According to PBEsol, Y2PtZn (space group P4/mmm, No. 123) has an average volume per atom of 21 Å³/atom.

At the HSE06 level, MoN (space group P63/mmc) (at 4.5 GPa) shows an average volume per atom of 10 Å³/atom. When MoN (P63mc) at ambient pressure is measured, the volume is 10.01 Å³/atom (diffraction).

At the PBEsol level, NaLiTe (space group P4/nmm, No. 129) shows an average volume per atom of 24 Å³/atom. In experiments on NaLiTe (Pnma), the volume is 25.07 Å³/atom (diffraction).

According to r2SCAN, PbTiO3 (lead titanate) (space group P21/m, No. 11) has an average volume per atom of 15 Å³/atom. As measured, PbTiO3 (P4mm) has a volume of 12.63 Å³/atom (diffraction).

According to AM05, VTaNbC3 (space group P4mm) has an average volume per atom of 10 Å³/atom.

At the PBEsol level, Ta4Nb7Mo (space group I4/mmm, No. 139) shows an average volume per atom of 17 Å³/atom.

At the PET-MAD-S 1.6 (machine-learned potential) level, ordered FrNaTe0.75Se0.25 (space group I4mm, No. 107) (+2% strain applied along the [110] axis) shows an average volume per atom of 40 Å³/atom.

According to LDA, In4NAs2Sb (space group P3m1) has an average volume per atom of 26 Å³/atom.

At the TM level, CaZrN2 (space group R-3m, No. 166) (at 8 GPa) shows an average volume per atom of 13 Å³/atom.

At the LAK level, MgZr2Rh (space group P4mm) (at 4.5 GPa) shows an average volume per atom of 20 Å³/atom.

At the PET-MAD-S 1.6 (machine-learned potential) level, CuGa2AsTe2 (space group I-4m2, No. 119) shows an average volume per atom of 26 Å³/atom.

According to r²SCAN+D3(BJ), BBr3 (boron tribromide) (space group P63/m, No. 176) (at 1 GPa) has an average volume per atom of 28 Å³/atom. In the lab, BBr3 (P63/m) at ambient pressure shows a volume of 30.65 Å³/atom (diffraction).

At the HISS level, BaGa3Mg (space group I4mm, No. 107) shows an average volume per atom of 24 Å³/atom.

According to HSE06, Ga3BP4 (space group P-4m2, No. 115) ((001) in-plane biaxial strain of +1.5%) has an average volume per atom of 18 Å³/atom.

At the r²SCAN+D3(BJ) level, PdGeS4 (space group P-1, No. 2) shows an average volume per atom of 19 Å³/atom.

According to PBEsol, Rb2InBiI6 (space group R-3, No. 148) has an average volume per atom of 46 Å³/atom.

According to HSE06, V2GaC (space group P63/mmc, No. 194) has an average volume per atom of 12 Å³/atom.

According to r2SCAN, ordered Sn0.5Si0.5Ge2N4 (space group Pm, No. 6) has an average volume per atom of 13 Å³/atom.

According to PBEsol, half-Heusler TiIrSb (space group F-43m, No. 216) has an average volume per atom of 19 Å³/atom.

At the SevenNet-0 (machine-learned potential) level, ordered AuAlSe1.5S0.5 (space group P1, No. 1) shows an average volume per atom of 22 Å³/atom.

According to r2SCAN, Sr2Ni2Ru2Si3Ge (space group C2) (-0.75% biaxial strain in the (001) plane) has an average volume per atom of 18 Å³/atom.

At the SevenNet-l3i5 (machine-learned potential) level, CuAl (space group Amm2, No. 38) shows an average volume per atom of 15 Å³/atom. Measurements on CuAl (C2/m) find a volume of 14.03 Å³/atom (diffraction).

According to r2SCAN, SiGe (space group Pmma) has an average volume per atom of 21 Å³/atom.

According to SevenNet-l3i5 (machine-learned potential), CaMgTl2 (space group Fm-3m) has an average volume per atom of 27 Å³/atom.

At the rVV10 level, VSnS2Se2 (space group P-3m1, No. 164) ((0001) in-plane biaxial strain of -2%) shows an average volume per atom of 22 Å³/atom.

According to HSEsol, LaHg3Al (space group I4mm) (-0.5% biaxial strain in the (001) plane) has an average volume per atom of 23 Å³/atom.

According to rMS-RPBEl, ScZnIn2 (space group P4/mmm, No. 123) has an average volume per atom of 21 Å³/atom.

At the PET-OMAD-S (machine-learned potential) level, Sr2WO5 (space group C2/c, No. 15) ((001) in-plane biaxial strain of -2.4%) shows an average volume per atom of 14 Å³/atom.

According to HSE06+D3, ordered GaTe0.5S0.5 (space group P63mc, No. 186) (at 2 GPa) has an average volume per atom of 25 Å³/atom.

According to PET-OMAD-S (machine-learned potential), MgZn2S3 (space group P3m1, No. 156) (at 0.5 GPa) has an average volume per atom of 20 Å³/atom.

At the PET-MAD-S 1.6 (machine-learned potential) level, NaKTe (space group F-43m, No. 216) shows an average volume per atom of 39 Å³/atom. Experiment gives NaKTe (Pnma) a volume of 33.78 Å³/atom (diffraction).

At the Stillinger-Weber (force field) level, ordered CdS0.6Se0.2Te0.2 (space group Imm2, No. 44) shows an average volume per atom of 27 Å³/atom.